Calculated properties

crystal & space group & system & theory & result & measured \\
\hline
Fe3Sn & P63/mmc & - & DFT (PBEsol) & a-axis lattice constant 5.351 angstrom; c-axis lattice parameter 4.254 angstrom; crystal density 9.012 g/cm³; mean nearest-neighbor separation 2.499 angstrom; minimum distance from Fe to its nearest neighbors 2.440 angstrom; longest Fe–X distance (X = first-shell neighbor) 2.912 angstrom & a = 5.458, c = 4.361 Å (Ni3Sn type (D0_19), X-ray diffraction) \\
Pd2SeS3 & P21 & -2.4% biaxial strain in the (001) plane & r²SCAN+rVV10 & a-axis lattice constant 5.511 angstrom; b-axis lattice constant 5.413 angstrom; c-axis lattice parameter 7.920 angstrom; crystal density 5.455 g/cm³; mean nearest-neighbor separation 2.209 angstrom; minimum distance from Se to its nearest neighbors 2.233 angstrom & - \\
rutile vanadium dioxide & No. 136 & uniaxial strain ε = +3% along [110] & r2SCAN meta-GGA & a-axis lattice constant 4.616 angstrom; c-axis lattice parameter 2.813 angstrom; crystal density 4.598 g/cm³; mean nearest-neighbor separation 1.913 angstrom; minimum distance from O to its nearest neighbors 1.905 angstrom; longest O–X distance (X = first-shell neighbor) 1.999 angstrom & unstrained VO2 (rutile, P42/mnm): a = 4.555, c = 2.851 Å (metallic phase, above 340 K transition); unstrained VO2 (tetragonal, P42/mnm): density = 4.65 g/cm³ (theoretical density) \\
C$_8$H$_6$N$_2$O$_2$S$_4$ & No. 2 & pressurized to 6 GPa & HSE06+D3 & a-axis lattice constant 4.418 angstrom; b-axis lattice constant 5.352 angstrom; c-axis lattice parameter 9.388 angstrom; crystal density 2.210 g/cm³; mean nearest-neighbor separation 1.288 angstrom; minimum distance from N to its nearest neighbors 1.360 angstrom & C8H6N2O2S4 (P-1): a = 4.733, b = 5.627, c = 10.879 Å (single crystal, 298 K, single-crystal X-ray diffraction, on the paper's own axes) \\
Na$_2$ScInCl$_6$ & No. 146 & R3 configuration, 100% heteroatomic pairs & DFT (PBEsol) & a-axis lattice constant 6.956 angstrom; c-axis lattice parameter 18.99 angstrom; crystal density 2.619 g/cm³; mean nearest-neighbor separation 2.591 angstrom & - \\
C2H6Se6 & P21/c & at 4 GPa & r²SCAN+D3(BJ) & a-axis lattice constant 7.652 angstrom; b-axis lattice constant 3.796 angstrom; c-axis lattice parameter 14.44 angstrom; crystal density 4.145 g/cm³; mean nearest-neighbor separation 1.532 angstrom; minimum distance from C to its nearest neighbors 1.433 angstrom & - \\
GaB$_3$N$_4$ & No. 44 & pressurized to 4 GPa & r²SCAN+D3(BJ) & a-axis lattice constant 2.632 angstrom; b-axis lattice constant 12.30 angstrom; c-axis lattice parameter 4.725 angstrom; crystal density 3.434 g/cm³; mean nearest-neighbor separation 1.495 angstrom; minimum distance from B to its nearest neighbors 1.345 angstrom & - \\
BaCaRh$_4$In$_2$ & No. 10 & - & r2SCAN meta-GGA & a-axis lattice constant 5.950 angstrom; b-axis lattice constant 4.617 angstrom; c-axis lattice parameter 7.455 angstrom; crystal density 6.958 g/cm³; mean nearest-neighbor separation 2.720 angstrom; cell angle beta (conventional cell) 107.4 degrees & - \\
BaTiV2O8 & P-3m1 & - & r2SCAN meta-GGA & a-axis lattice constant 5.511 angstrom; c-axis lattice parameter 7.122 angstrom; crystal density 3.680 g/cm³; mean nearest-neighbor separation 1.813 angstrom & - \\
magnesium germanide & No. 62 & biaxial ε$_∥$ = +1.6%, (001) plane & r2SCAN meta-GGA & a-axis lattice constant 7.158 angstrom; b-axis lattice constant 4.273 angstrom; c-axis lattice parameter 7.977 angstrom; crystal density 3.301 g/cm³; mean nearest-neighbor separation 2.695 angstrom; minimum distance from Ge to its nearest neighbors 2.646 angstrom & unstrained Mg2Ge (antifluorite, Fm-3m): density = 3.08 g/cm³ \\
CoSn & C2/m & - & r2SCAN meta-GGA & a-axis lattice constant 12.42 angstrom; b-axis lattice constant 4.070 angstrom; c-axis lattice parameter 5.179 angstrom; crystal density 9.165 g/cm³; mean nearest-neighbor separation 2.544 angstrom; cell angle beta (conventional cell) 100.5 degrees & - \\
PbGeSi$_4$N$_8$ & No. 82 & - & HSE06 hybrid DFT & a-axis lattice constant 6.667 angstrom; c-axis lattice parameter 6.826 angstrom; crystal density 5.520 g/cm³; mean nearest-neighbor separation 1.762 angstrom; minimum distance from Ge to its nearest neighbors 1.896 angstrom; longest Ge–X distance (X = first-shell neighbor) 1.896 angstrom & - \\
YIrGe2 & Cmcm & at 3 GPa & r2SCAN meta-GGA & a-axis lattice constant 4.112 angstrom; b-axis lattice constant 16.85 angstrom; c-axis lattice parameter 4.364 angstrom; crystal density 9.366 g/cm³; mean nearest-neighbor separation 2.571 angstrom; minimum distance from Y to its nearest neighbors 3.103 angstrom & - \\
C$_{18}$H$_{14}$O$_2$Se$_2$ & No. 2 & - & r²SCAN+D3(BJ) & a-axis lattice constant 3.859 angstrom; b-axis lattice constant 10.03 angstrom; c-axis lattice parameter 10.79 angstrom; crystal density 1.825 g/cm³; mean nearest-neighbor separation 1.174 angstrom; minimum distance from Se to its nearest neighbors 1.870 angstrom & - \\
Sc$_4$TiCd$_5$ & No. 123 & biaxial ε$_∥$ = -1%, (110) plane & DFT (PBEsol) & a-axis lattice constant 3.444 angstrom; c-axis lattice parameter 17.05 angstrom; crystal density 6.483 g/cm³; mean nearest-neighbor separation 2.946 angstrom; minimum distance from Cd to its nearest neighbors 2.870 angstrom; longest Cd–X distance (X = first-shell neighbor) 3.477 angstrom & - \\
Ti$_2$CrRh & No. 123 & - & DFT (PBEsol) & a-axis lattice constant 3.003 angstrom; c-axis lattice parameter 6.113 angstrom; crystal density 7.549 g/cm³; mean nearest-neighbor separation 2.596 angstrom & - \\
CdI3 & C2 & +0.8% biaxial strain in the (100) plane & r2SCAN meta-GGA & a-axis lattice constant 13.12 angstrom; b-axis lattice constant 6.986 angstrom; c-axis lattice parameter 9.388 angstrom; crystal density 4.431 g/cm³; mean nearest-neighbor separation 2.837 angstrom; minimum distance from I to its nearest neighbors 2.819 angstrom & - \\
Mg2Au3Ag4 & C2/m & - & r2SCAN meta-GGA & a-axis lattice constant 9.399 angstrom; b-axis lattice constant 4.093 angstrom; c-axis lattice parameter 8.667 angstrom; crystal density 11.39 g/cm³; mean nearest-neighbor separation 2.843 angstrom; cell angle beta (conventional cell) 110.6 degrees & - \\
NaLiMgZrSe$_4$ & No. 10 & - & HSE06 hybrid DFT & a-axis lattice constant 6.712 angstrom; b-axis lattice constant 3.895 angstrom; c-axis lattice parameter 7.057 angstrom; crystal density 4.387 g/cm³; mean nearest-neighbor separation 2.740 angstrom; cell angle beta (conventional cell) 108.8 degrees & - \\
TlNiAlF$_6$ & No. 149 & biaxial ε$_∥$ = +2.4%, (0001) plane & HSE06 hybrid DFT & a-axis lattice constant 5.285 angstrom; c-axis lattice parameter 6.020 angstrom; crystal density 4.608 g/cm³; mean nearest-neighbor separation 1.967 angstrom; minimum distance from F to its nearest neighbors 1.831 angstrom; longest F–X distance (X = first-shell neighbor) 2.045 angstrom & - \\
FrCsPtH$_2$ & No. 123 & - & HSE06 hybrid DFT & a-axis lattice constant 4.530 angstrom; c-axis lattice parameter 13.51 angstrom; crystal density 6.624 g/cm³; mean nearest-neighbor separation 2.285 angstrom & - \\
zirconium silicon selenide & No. 129 & - & DFT (PBEsol) & a-axis lattice constant 3.603 angstrom; c-axis lattice parameter 8.311 angstrom; crystal density 6.105 g/cm³; mean nearest-neighbor separation 2.676 angstrom & a = 3.63 Å (tetragonal), density = 5.98 g/cm³ (tetragonal, X-ray density) \\
CrB-type VB & Cmcm & -0.75% uniaxial strain along [100] & r2SCAN meta-GGA & a-axis lattice constant 3.011 angstrom; b-axis lattice constant 8.021 angstrom; c-axis lattice parameter 2.964 angstrom; crystal density 5.730 g/cm³; mean nearest-neighbor separation 2.005 angstrom; minimum distance from B to its nearest neighbors 1.790 angstrom & VB (Cmcm): a = 3.1, b = 8.17, c = 2.98 Å (diffraction, on the paper's own axes); unstrained VB (Cmcm): density = 5.62 g/cm³ (X-ray density) \\
thortveitite (Sc2Si2O7) & C2/m & at 7.5 GPa & HSE06 hybrid DFT & a-axis lattice constant 6.434 angstrom; b-axis lattice constant 8.366 angstrom; c-axis lattice parameter 4.631 angstrom; crystal density 3.519 g/cm³; mean nearest-neighbor separation 1.693 angstrom; minimum distance from Si to its nearest neighbors 1.600 angstrom & Sc2Si2O7 (C2/m): a = 6.505, b = 8.501, c = 4.68 Å (295 K, powder X-ray diffraction, on the paper's own axes); Sc2Si2O7 (thortveitite, C2/m) at ambient pressure: density = 3.3 g/cm³ \\
ZrSnSi$_2$O$_8$ & No. 82 & biaxial ε$_∥$ = +3%, (001) plane & r2SCAN meta-GGA & a-axis lattice constant 4.846 angstrom; c-axis lattice parameter 10.33 angstrom; crystal density 5.394 g/cm³; mean nearest-neighbor separation 1.757 angstrom; minimum distance from Si to its nearest neighbors 1.668 angstrom; longest Si–X distance (X = first-shell neighbor) 1.673 angstrom & - \\
Sn$_2$Te$_3$ & No. 1 & biaxial ε$_∥$ = +1%, (001) plane & HSE06 hybrid DFT & a-axis lattice constant 6.571 angstrom; b-axis lattice constant 6.660 angstrom; c-axis lattice parameter 9.420 angstrom; crystal density 6.024 g/cm³; mean nearest-neighbor separation 2.874 angstrom; minimum distance from Sn to its nearest neighbors 2.919 angstrom & - \\
C$_{10}$H$_{12}$N$_2$ & No. 14 & pressurized to 0.5 GPa & r²SCAN+D3(BJ) & a-axis lattice constant 4.942 angstrom; b-axis lattice constant 7.138 angstrom; c-axis lattice parameter 11.10 angstrom; crystal density 1.367 g/cm³; mean nearest-neighbor separation 1.095 angstrom; minimum distance from H to its nearest neighbors 1.014 angstrom & - \\
YRhH$_6$ & No. 166 & - & r2SCAN meta-GGA & a-axis lattice constant 4.422 angstrom; c-axis lattice parameter 11.62 angstrom; crystal density 5.008 g/cm³; mean nearest-neighbor separation 1.731 angstrom & - \\
selenium & No. 20 & uniaxial strain ε = -3% along [010] & rev-vdW-DF2 & a-axis lattice constant 5.400 angstrom; b-axis lattice constant 8.657 angstrom; c-axis lattice parameter 4.835 angstrom; crystal density 4.641 g/cm³; mean nearest-neighbor separation 2.304 angstrom; minimum distance from Se to its nearest neighbors 2.304 angstrom & unstrained Se (gray (metallic), hexagonal, P3121): density = 4.81 g/cm³ (293 K) \\
ScIn$_3$S$_6$ & No. 148 & - & r2SCAN meta-GGA & a-axis lattice constant 6.571 angstrom; c-axis lattice parameter 35.33 angstrom; crystal density 4.388 g/cm³; mean nearest-neighbor separation 2.564 angstrom; minimum distance from Sc to its nearest neighbors 2.569 angstrom; longest Sc–X distance (X = first-shell neighbor) 2.616 angstrom & - \\
SiNH$_6$F & No. 160 & pressurized to 1 GPa & HSE06+D3 & a-axis lattice constant 4.511 angstrom; crystal density 1.283 g/cm³; mean nearest-neighbor separation 1.297 angstrom; longest H–X distance (X = first-shell neighbor) 1.467 angstrom; change in cell volume -5.537 % & - \\
Bi$_3$SbV$_4$O$_{16}$ & No. 3 & biaxial ε$_∥$ = -1.6%, (100) plane & r2SCAN meta-GGA & a-axis lattice constant 5.078 angstrom; b-axis lattice constant 11.81 angstrom; c-axis lattice parameter 5.213 angstrom; crystal density 6.418 g/cm³; mean nearest-neighbor separation 1.819 angstrom; minimum distance from V to its nearest neighbors 1.671 angstrom & - \\